DFT results

We ran DFT (r2SCAN) on ZnGa2GeN4 [I-42m] and found that its formation enthalpy is -0.5 eV atom⁻¹.
We ran DFT (r2SCAN) on Pd6Au5Ge [Immm] and found that its formation enthalpy is -0.2 eV atom⁻¹.
We ran DFT (r2SCAN) on Ba3Ru2O9 [R-3c] and found that its maximum magnetic moment on an individual atom is 0.94 μB, its μ_0M_s is 0.23 T, its abs((N_↑ − N_↓)/(N_↑ + N_↓)) at EF is 100 % and its FM stabilisation energy against the most favourable competing order is 9 meV per magnetic atom.
When PdCr2O6 [P4_2/mnm] is calculated with r2SCAN+U, the total magnetic moment per atom is 0.4 μB/atom.
When MgCdZn2Se4 [I-42m] is calculated with AFQMC on cohesion (against r2SCAN), the AFQMC correction to the cohesive energy is 0.02 eV atom⁻¹.
We ran hybrid DFT (HSE06) on BiInSe3 [P2_1/m] and found that its computed Eg^dir is 1.62 eV and its computed band-gap energy (incl. SOC) is 0.99 eV. As measured, BiInSe3 (alloy, R-3m) has a band gap of 0.85 eV (film, optical).
We ran DFT (r2SCAN) on a (201) slab of okayamalite (Ca2SiB2O7) and found that its specific surface energy is 0.9 J m-2.
When CaNbO4 [P2_1/c] is calculated with HSEsol, the computed bandgap is 3.8 eV.